Simulation summary

* α-SeO2: r2SCAN+rVV10 cell volume per atom 14.5 A^3/atom [experiment: volume = 14.65 Å³/atom (173 K, diffraction)]
* YV0.75Mn0.25O3 (space group Pnma), random alloy: r2SCAN+U cell volume per atom 11.3 A^3/atom
* Co2Mn0.75Ta0.25Al (space group No. 225), statistically disordered mixed crystal: r2SCAN cell volume per atom 11.8 A^3/atom
* ScSi0.733Ga0.267 (space group No. 63), statistically disordered mixed crystal: r2SCAN cell volume per atom 18.6 A^3/atom